Simulation summary

- SrFe2Se4 [No. 82]: DFT (r2SCAN) calculated density 4.43 g/cm3, energy above the convex hull of competing phases 35 meV/atom, crystal binding energy relative to isolated atoms 3.92 eV per atom
- Cu3ScS3 [No. 162]: DFT (r2SCAN) E_form -0.9 eV per atom
- PaNi2B2 [No. 139]: DFT (r2SCAN) E_form -0.4 eV per atom
- SrLaCuCoO5 [No. 25]: DFT (r2SCAN) site magnetic moment (max.) 2.57 μ_B, saturation magnetization 0.00 T, lowest energy among non-FM spin configurations, referenced to FM -109 meV per magnetic atom
- iron(II) phosphite [No. 31]: r²SCAN+U calculated density 3.01 g/cm3
- TiNiAl [No. 189]: DFT (r2SCAN) computed bandgap energy 0.0 eV
- CeRu3Si2 [No. 191]: DFT (PBE) atomic volume 16 Å³ per atom
- MnFe3CoB5 [No. 11]: DFT (r2SCAN) E_form -0.3 eV per atom
- BaFe2O2Se2 [No. 12]: DFT (r2SCAN) E_form -1.5 eV per atom
- RbCuZrS3 [No. 63]: hybrid DFT (HSE06) computed bandgap energy 1.5 eV [experiment: band gap 1.44 eV (diffuse reflectance)]
- Cs4Sb2Br3Cl9 [No. 160]: HSEsol computed bandgap energy 0.0 eV
- wolframite-type manganese molybdate [No. 13]: r²SCAN+U+rVV10 magnetic moment per atom 0.0 μ_B/atom
- GdZnSi [P-6m2]: DFT (r2SCAN) calculated density 6.93 g/cm3, energy above the convex hull of competing phases 6 meV/atom, crystal binding energy relative to isolated atoms 4.07 eV per atom, total density of states (TDOS) at E_F 0.40 per eV per atom
- Fr2Sr2BiAs [No. 11]: hybrid DFT (HSE06) computed bandgap energy 1.4 eV
- bismuth selenoiodide [No. 62]: optB86b-vdW magnetic moment per atom 0.0 μ_B/atom
- T′-lanthanum cuprate: hybrid DFT (HSE06) computed bandgap energy 2.2 eV
- Ac2V2O3Te2 [No. 139], double counting: following, kelvin: 600: PBEsol+DMFT at 600 K relative spectral weight of the magnetic ions at the poorer edge of that gap 72 %
- K2HgPdF6 [No. 14]: DFT (r2SCAN) atomic volume 16 Å³ per atom
- Nb3Ni5Sb5 [No. 44]: DFT (PBE) magnetic moment per atom 0.0 μ_B/atom
- indium(III) bromide [No. 194]: HSE06+D3 computed minimum direct band gap 3.07 eV, calculated density 4.32 g/cm3, energy above the convex hull of competing phases 173 meV/atom [experiment: InBr3 (C2/m): density 4.74 g/cm³ (298 K)]
- L12 ScGa3 [No. 221]: DFT (PBE) rigidity modulus 33 GPa, Young's modulus 85 GPa
- Lu2Hf5O13 [No. 1]: DFT (PBE) magnetic moment per atom 0.0 μ_B/atom
- CsP3O8 [No. 1]: DFT (r2SCAN) E_form -2.2 eV per atom
- RbNbO2 [No. 194]: hybrid DFT (HSE06) computed bandgap energy 1.5 eV
- Na2Be4CP2 [No. 139]: DD-RSH-CAM computed bandgap energy 1.2 eV
- CsMoCl3 [No. 15]: r²SCAN+U atomic volume 32 Å³ per atom
- cesium tetraiodoaluminate [No. 14]: HSEsol E_form -1.2 eV per atom
- 2H-molybdenum disulfide [No. 194]: r²SCAN+D4 calculated density 4.88 g/cm3, energy above the convex hull of competing phases -256 meV/atom [experiment: density 5.06 g/cm³ (hexagonal, molybdenite, 288 K)]
- Rb2Mn3O4 [No. 15]: DFT (r2SCAN) O p character of the valence band edge 39 %
- Rb2TcI6 [No. 225]: r²SCAN with spin-orbit coupling in second variation magnetic anisotropy energy density K calculated with the r²SCAN functional -0.10 MJ/m³, E_MAE/magnetic atom (r2SCAN) -0.221 meV, μ_orb of the most magnetic atom (r2SCAN) 0.065 μ_B
- La2AuTl [No. 123]: DFT (r2SCAN) calculated density 9.71 g/cm3, crystal binding energy relative to isolated atoms 4.02 eV per atom, total density of states (TDOS) at E_F 0.955 per eV per atom
- Ca7As3 [No. 186]: DFT (r2SCAN) site magnetic moment (max.) 0.12 μ_B